According to PBEsol, MoW2 (space group I4/mmm) has a bulk resistivity at room temperature of 6 μΩ cm.
At the r2SCAN level, NbP (space group No. 187) (remark: doubtful) shows a bulk resistivity at room temperature of 24 μΩ cm. When NbP (non-centrosymmetric tetragonal, I41md) is measured, the resistivity is 33 μΩ cm (single crystal, 300 K, electrical transport).
At the PBEsol level, ordered Hf0.25Zr0.75N (space group No. 187) shows a bulk resistivity at room temperature of 14 μΩ cm.
According to r2SCAN, AlB2-type MgB2 (space group P6/mmm) (+1.6% uniaxial strain along [0001]) has a bulk resistivity at room temperature of 7 μΩ cm. As measured, unstrained MgB2 (AlB2 type, P6/mmm) has a resistivity of 8 μΩ cm (273 K).
According to r2SCAN, Ir2Sb (space group No. 225) has a bulk resistivity at room temperature of 4 μΩ cm.
At the PBEsol level, NbHfC2 (space group No. 166) shows a bulk resistivity at room temperature of 18 μΩ cm.
According to r2SCAN, AlB2-type TaB2 (space group P6/mmm) has a bulk resistivity at room temperature of 12 μΩ cm. In the lab, it shows a resistivity of 37 μΩ cm (hexagonal).
According to r2SCAN, AlB2-type YB2 (space group No. 191) has a bulk resistivity at room temperature of 15 μΩ cm. Experimentally, it has a resistivity of 39 μΩ cm (300 K).
At the r2SCAN level, delta-WC shows a bulk resistivity at room temperature of 13 μΩ cm. In experiments on WC (P-6m2), the resistivity is 19.2 μΩ cm (printed as conductivity).
At the r2SCAN level, B32 AlLi (+2% strain along [110], no Poisson relaxation) (remark: doubtful: the k-mesh, or the interpolation on it, may be too coarse) shows a bulk resistivity at room temperature of 36 μΩ cm. When unstrained AlLi (Fd-3m) is measured, the resistivity is 27 μΩ cm (295 K).
According to r2SCAN, AlTi2N MAX phase has a bulk resistivity at room temperature of 18 μΩ cm. In the lab, AlTi2N (P63/mmc) shows a resistivity of 25 μΩ cm (ceramic).
At the r2SCAN level, InSc2 (space group No. 194) shows a bulk resistivity at room temperature of 65 μΩ cm.
At the PBEsol level, cubic ZrC (ε_[110] = +1.5%, uniaxial) shows a bulk resistivity at room temperature of 17 μΩ cm. When unstrained ZrC (fcc, Fm-3m) is measured, the resistivity is 63.4 μΩ cm.
According to PBEsol, InTi2C MAX phase has a bulk resistivity at room temperature of 12 μΩ cm. Measurements on it find a resistivity of 20 μΩ cm (polycrystal, 295 K).
At the PBEsol level, CrB-type CaSi (space group Cmcm) (-0.8% biaxial strain in the (001) plane) shows a bulk resistivity at room temperature of 32 μΩ cm. Experimentally, unstrained CaSi (CrB type, Cmcm) has a resistivity of 61.8 μΩ cm (300 K, four-point van der Pauw).
According to PBEsol, ordered Hf0.5Zr0.5N (space group No. 187) has a bulk resistivity at room temperature of 15 μΩ cm.